Computed values

## cubic silver oxide AgO₂ [Pa3̄]
r²SCAN results
V/N: 10.8 A^3/atom

## orthorhombic Ba₄Mg₂MnMo₂O₁₈Sr₂Zr [Immm]
r²SCAN+U results
V/N: 13.1 A^3/atom

## orthorhombic Os-Rh-Ir compound OsRh₂Ir₃ [Cmmm]
r²SCAN results
V/N: 14.0 A^3/atom

## K12BaY13SbS25 [R3]
r²SCAN results
V/N: 26.3 A^3/atom

## hexagonal potassium fluoride KF [P6₃/mmc]
r²SCAN+rVV10 results
V/N: 18.4 A^3/atom
expt.: KF (Fm-3m): volume 19.11 Å³/atom (diffraction)

## monoclinic Al₃CrFeMnSi₃ [C2/m]
r²SCAN results
V/N: 12.0 A^3/atom

## KSn2Ge3 [C2/m]
r²SCAN results
V/N: 26.9 A^3/atom

## orthorhombic As₂La₃S [Immm]
r²SCAN results
V/N: 28.4 A^3/atom

## tetragonal hafnium zirconium carbide Hf₄ZrC₅ [I4/m]
r²SCAN results
V/N: 12.6 A^3/atom

## Pr3IrTe4 [Cc]
r²SCAN+rVV10 results
V/N: 28.7 A^3/atom

## monoclinic N₄Si₂W [P2₁/m]
r²SCAN results
V/N: 10.5 A^3/atom

## monoclinic LiNa₃O₁₂P₄ [C2]
r²SCAN results
V/N: 12.2 A^3/atom

## cubic tin oxide SnO [P2₁3]
r²SCAN results
V/N: 18.2 A^3/atom
expt.: SnO (P4/nmm): volume 17.48 Å³/atom (diffraction)

## orthorhombic silver tantalum sulfide AgTaS₃ [Pnma]
r²SCAN results
V/N: 23.0 A^3/atom
expt.: AgTaS3 (Cmc21): volume 18.39 Å³/atom (diffraction)

## hexagonal calcium copper bismuth phosphide Ca₈Cu₈BiP₇ [P6̄m2]
r²SCAN results
V/N: 19.1 A^3/atom

## rhombohedral Fe-Ir compound Fe₂Ir₃ [R3̄m]
r²SCAN results
V/N: 13.5 A^3/atom

## Y2CoP [P63/mmc]
r²SCAN results
V/N: 22.4 A^3/atom

## orthorhombic rhodium iridium tin telluride RhIrSnTe [Pmn2₁]
r²SCAN+rVV10 results
V/N: 18.7 A^3/atom

## orthorhombic molybdenum carbide Mo₃C₂ [Cmcm]
r²SCAN results
V/N: 11.3 A^3/atom

## orthorhombic Al₅As₃S₂Se [Pmc2₁]
r²SCAN+rVV10 results
V/N: 23.1 A^3/atom

## tetragonal Ge₃Si₂ [P4₁2₁2]
r²SCAN+rVV10 results
V/N: 21.8 A^3/atom

## orthorhombic GeNi₂Si [Pmn2₁]
LDA results
V/N: 12.1 A^3/atom

## BaLa2O4 [R-3m]
r²SCAN+rVV10 results
V/N: 17.6 A^3/atom

## MnFe3As4 [Pm]
r²SCAN results
V/N: 14.7 A^3/atom

## tetragonal Ca-Pt-Al compound CaPt₂Al₂ [I4/mmm]
r²SCAN results
V/N: 18.7 A^3/atom

## trigonal bismuth tin telluride Bi₄SnTe₇ [P3̄m1]
rev-vdW-DF2 results
V/N: 34.4 A^3/atom

## orthorhombic barium lead sulfide BaPb₂S₃ [Immm]
r²SCAN+rVV10 results
V/N: 28.3 A^3/atom

## Zr9Ta7N24 [R-3]
r²SCAN results
V/N: 12.4 A^3/atom

## tetragonal thallium praseodymium telluride TlPr₄Te₃ [I4/mmm]
r²SCAN+rVV10 results
V/N: 32.8 A^3/atom

## triclinic aluminum uranium molybdenum oxide Al₃UMo₄O₂₀ [P1̄]
r²SCAN+U results
V/N: 14.7 A^3/atom

## triclinic lithium magnesium indium telluride LiMgInTe₃ [P1]
HSEsol results
V/N: 32.6 A^3/atom

## hexagonal calcium arsenide CaAs [P6̄2m]
r²SCAN results
V/N: 26.4 A^3/atom
expt.: volume 26.39 Å³/atom (diffraction)